{"compound": "3R-WS2", "system": "2D form, 3 monolayers", "method": "PBE+D3(BJ)", "remark": "doubtful", "ionization potential [eV]": 5.00, "observed": "WS2 (R3m): ionisation energy = 5.74 eV (film, 1 layer)"}
{"compound": "Pb2SeTe (11-20) surface", "space_group": "R-3m", "system": "8.9 Å thin film", "method": "LDA", "ionization potential [eV]": 4.81}
{"compound": "wurtzite SiGe (10-10) surface", "space_group": "P63mc", "system": "13.6 Å film with H-terminated surfaces", "method": "LDA", "ionization potential [eV]": 4.40}
{"compound": "Al6C3SeS2", "system": "(10-10) slab, ~10 Å thick ({11-20} of the parent hexagonal lattice), outermost Al replaced by Ga", "method": "PBEsol", "ionization potential [eV]": 5.03}
{"compound": "GeSiO4", "space_group": "I41md", "system": "(110) surface, 8.7 Å film", "method": "HSE06@PBE", "ionization potential [eV]": 9.80}
{"compound": "stishovite (SiO2)", "system": "(100) slab, 10.5 Å thin film", "method": "r2SCAN+rVV10", "ionization potential [eV]": 9.10, "observed": "SiO2 (amorphous): ionisation energy = 9.4 eV"}
{"compound": "Sc3InAlN5", "space_group": "Cm", "system": "(010) surface, 4.5 Å film", "method": "r2SCAN", "ionization potential [eV]": 4.12}
{"compound": "HfSSe", "space_group": "C2/m", "system": "2D form, 3 monolayers", "method": "LDA", "ionization potential [eV]": 5.86}
{"compound": "rock-salt BaO (110) surface", "space_group": "Fm-3m", "system": "7.9 Å thin film", "method": "PBE+D4", "ionization potential [eV]": 2.72, "observed": "BaO (Fm-3m): ionisation energy = 5 eV (photoemission threshold)"}
{"compound": "Sc4SeTe4S", "system": "2D form", "method": "PBE", "ionization potential [eV]": 5.18}
{"compound": "GaN (10-10) surface", "system": "11.0 Å thin film", "method": "PBE", "ionization potential [eV]": 5.67, "observed": "GaN (P63mc): ionisation energy = 7.5 eV (p-type; sum of electron affinity and band gap)"}
{"compound": "Pb3Se2Te (010) surface", "space_group": "P21/m", "system": "8.8 Å thin film", "method": "HSE06@PBE", "ionization potential [eV]": 5.01}